At the r²SCAN level, YAlO3 (Pnma) shows a mean atomic volume of 10 Å3/atom. When YAlO3 (P63/mmc) is measured, the volume is 12.34 Å³/atom (diffraction).
According to PBE0, double perovskite Ca2AlTaO6 has a mean atomic volume of 11 Å3/atom.
At the PBEsol level, phenacite-type Li2MoO4 shows a mean atomic volume of 13 Å3/atom. Experimentally, Li2MoO4 (R-3) has a volume of 13.49 Å³/atom (150 K, diffraction).
At the HSE06 level, geikielite (MgTiO3) shows a mean atomic volume of 10 Å3/atom. Measurements on it find a volume of 10.25 Å³/atom (diffraction).
At the vdW-DF2 level, KB3O5 (P21/c) shows a mean atomic volume of 12 Å3/atom.
According to AM05, Rh2VSn (I4/mmm) has a mean atomic volume of 15 Å3/atom. In experiments on it, the volume is 15.04 Å³/atom (diffraction).
At the r²SCAN+rVV10 level, dolomite (CaMg(CO3)2) shows a mean atomic volume of 11 Å3/atom. Experiment gives it a volume of 10.67 Å³/atom (297 K, diffraction).
According to r²SCAN, trigonal Mg3Sb2 has a mean atomic volume of 26 Å3/atom. When it is measured, the volume is 26.18 Å³/atom (diffraction).
According to revPBE+D3, alpha-Sb2Te3 has a mean atomic volume of 31 Å3/atom. In experiments on Sb2Te3 (R-3m), the volume is 31.97 Å³/atom (302 K, diffraction).
At the PBE level, C14 TiCr2 (P63/mmc) shows a mean atomic volume of 13 Å3/atom. In the lab, it shows a volume of 14.05 Å³/atom (diffraction).
According to vdW-DF2, KB6 (Pm-3m) has a mean atomic volume of 11 Å3/atom.
According to rev-vdW-DF2, Cu2ZnSnSe4 (I-42m) has a mean atomic volume of 24 Å3/atom. Experimentally, it has a volume of 22.93 Å³/atom (diffraction).